DFT results

compound & symmetry & system & theory & maximum local spin moment [Bohr magnetons] & observed \\
\hline
Sr2MgReO6 & Fm-3m & - & DFT-PBEsol & 0.052 & - \\
Mn3Sn & P6_3/mmc & - & RPBE & 1.758 & ordered moment 3 μB (for Mn, by neutron diffraction) \\
GeCr2SiTe6 & R3 & - & DFT (LDA) & 2.716 & - \\
Si3Ge3N8 & Pm & antimony dopant on a germanium site (Sb_Ge) (site 1 of 3), 1 of 6 replaced & PBE+D3 & 0.445 & - \\